DFT results

crystal & space group & system & theory & remark & result & measured \\
\hline
NiCl2 & - & sheet & DFT-PBEsol & - & electron affinity (EA) 5.36 eV & - \\
AlAs & Pa-3 & - & DFT-PBEsol & - & incompressibility 72 GPa & AlAs (F-43m): bulk modulus 75.3 GPa \\
HLaO & R$\bar{3}$m, #166 & - & MACE-MPA-0 (machine-learned potential) & - & incompressibility 81 GPa & - \\
barium ruthenium iron oxide (Ba$_2$RuFeO$_6$) & Fm$\bar{3}$m, #225 & - & WC & doubtful: it includes the strain energy of another functional's geometry & enthalpy of formation -1.92 eV atom⁻¹ & - \\
Sr2Cu2BiSb & P-4m2 & - & DFT-PBEsol & - & enthalpy of formation -0.49 eV atom⁻¹ & - \\
Mo$_3$Se$_2$Te$_6$Ti & P3m1, #156 & (0001)-plane biaxial strain: -0.5% & rev-vdW-DF2 & - & density of states within about 0.4 eV of the Fermi energy 0.350 states/eV per atom; E(ε) − E(0) 0.629 meV atom⁻¹; avg. in-plane stress (+ = tension) -0.720 GPa & - \\
Ti-W-Mn compound Ti$_2$WMn$_3$ & P4/mmm, #123 & - & MACE-MPA-0 (machine-learned potential) & - & V/N 13.3 Å3/atom & - \\
V3MnGa2C2 & P-3m1 & P-3m1 order with 0% unlike pairs & DFT-PBEsol & - & V/N 11.5 Å3/atom & - \\
Ti4CoCu3 & I4mm & +0.8% biaxial strain in the (001) plane & EAM (force field) & - & V/N 14.7 Å3/atom & - \\
lead mercury tin sulfide (PbHg$_2$SnS$_4$) & Pmmm, #47 & - & DFT-PBEsol & - & V/N 22.3 Å3/atom & - \\
tantalum titanium silicide (TaTiSi) & P4/nmm, #129 & - & MACE-MPA-0 (machine-learned potential) & doubtful: the cell is unstable against strain in DFT & Voigt–Reuss–Hill shear modulus 43.68 GPa; VRH Young's modulus 120.3 GPa; elastic stiffness constant C$_{11}$ 191.8 GPa; elastic stiffness constant C$_{12}$ 189.6 GPa; elastic stiffness constant C$_{13}$ 92.69 GPa; elastic stiffness constant C$_{33}$ 333.1 GPa & - \\
V-Cr-Fe compound V$_5$CrFe$_4$ & P4/mmm, #123 & - & DFT-PBEsol & - & a-axis lattice constant 2.844 Å; mass density 7.674 g cm⁻³; mean NN distance 2.447 Å & - \\
Na$_2$PbSe$_4$Si & I$\bar{4}$2m, #121 & - & rVV10 & - & V/N 27.5 Å3/atom & - \\
CSi7 & P-4m2 & +1.5% uniaxial strain along [110] & DFT-r2SCAN & - & mean transverse normal strain -0.374 % & - \\
In2Si2O7 & Fd-3m & - & DFT-HSE06 & - & a-axis lattice constant 9.417 Å; mass density 6.329 g cm⁻³; mean NN distance 1.861 Å; smallest first-neighbour distance of silicon 1.795 Å; maximum distance from Si to its first-shell neighbors 1.795 Å & a = 9.413 Å (powder, X-ray diffraction); In2Si2O7 (C2/m): density 5112 kg/m³, or 5.112 g/cm³ \\
Ag3CuSn2 & Amm2 & - & DFT-r2SCAN & doubtful: it includes the strain energy of another functional's geometry & enthalpy of formation 0.13 eV atom⁻¹ & - \\
Br$_2$I$_4$K$_2$Zr & I4/m, #87 & - & DFT-PBEsol & - & enthalpy of formation -1.49 eV atom⁻¹ & - \\
Cu2ZnGeTe3Se & P1 & P1 order with 42% unlike pairs & BEEF-vdW & doubtful: it includes the strain energy of another functional's geometry & E$_{rel}$ (reference: Cm ordering, 50% unlike pairs) 1.479 meV atom⁻¹ & - \\
ordered Cd$_{0.75}$Zn$_{0.25}$S$_{0.5}$Te$_{0.5}$ & R3m, #160 & (0001)-plane biaxial strain: -1% & PET-MAD-S 1.6 (machine-learned potential) & - & E(ε) − E(0) 1.593 meV atom⁻¹; avg. in-plane stress (+ = tension) -0.915 GPa & - \\
B20-type GeMn & - & +3% strain along [001], no Poisson relaxation & DFT-HSE06 & - & density of states within about 0.2 eV of the Fermi energy 0.438 states/eV per atom; near-E$_F$ spin polarization -26.58 %; maximum local spin moment 3.300 Bohr magnetons & unstrained GeMn (B20 cubic, P213): ordered moment 1.83 μB (for Mn, 10 K, neutron powder diffraction) \\
V-Rh compound V$_2$Rh$_3$ & I4/mmm, #139 & - & MACE-MPA-0 (machine-learned potential) & - & incompressibility 208 GPa & - \\
Ni2AgIn4 & R-3m & - & DFT (LDA) & - & V/N 18.8 Å3/atom & - \\
Pt-Ni-Cu compound PtNi$_3$Cu$_2$ & P$\bar{3}$m1, #164 & - & DFT-HSE06 & doubtful & enthalpy of formation -0.18 eV atom⁻¹ & - \\
SrMnNiAs2 & I-4m2 & - & PBEsol+DMFT & - & maximum PM-phase persistent d-shell moment 2.616 Bohr magnetons; max. d-shell μ$_{inst}$ 3.045 Bohr magnetons & - \\
hafnium palladium nitride (Hf$_2$PdN) & Cmcm, #63 & +1% uniaxial strain parallel to [100] & DFT-HSE06 & - & V/N 15.0 Å3/atom & - \\
CHN5O3 & Cc & - & HSE06+D3 & - & maximum distance from O to its first-shell neighbors 1.218 Å & - \\
lithium lanthanum ruthenium oxide (LiLa$_2$RuO$_6$) & P2$_1$/c, #14 & -2% uniaxial strain parallel to [100] & DFT-HSE06 & - & maximum local spin moment 2.118 Bohr magnetons & unstrained LiLa2RuO6 (P21/c): ordered moment 2.2 μB (for Ru, give or take 0.2, by neutron diffraction) \\
α-OPb & - & -1% uniaxial strain parallel to [100] & r2SCAN+rVV10 & - & V/N 19.8 Å3/atom & unstrained OPb (P4/nmm): volume 19.68 Å³/atom (77 K, diffraction) \\
Os-Ni-Cu compound OsNi$_6$Cu & P4/mmm, #123 & - & r2SCAN+rVV10 & - & density of states within about 0.2 eV of the Fermi energy 1.149 states/eV per atom & - \\
Fe-Pd-Ni compound Fe$_5$PdNi$_6$ & Cmmm, #65 & -1.5% uniaxial strain parallel to [100] & DFT-PBEsol & - & density of states within about 0.4 eV of the Fermi energy 0.885 states/eV per atom; near-E$_F$ spin polarization -42.76 %; maximum local spin moment 2.725 Bohr magnetons; E(ε) − E(0) 1.216 meV atom⁻¹; σ (uniaxial, tension positive) -2.047 GPa & - \\
Mn-Co-Pb compound Mn$_2$CoPb & F$\bar{4}$3m, #216 & - & r2SCAN-L & - & enthalpy of formation 0.33 eV atom⁻¹ & - \\
C$_{16}$F$_8$I$_2$ & P2$_1$/c, #14 & - & rVV10 & doubtful & electron effective mass m* 2.59 m0 & - \\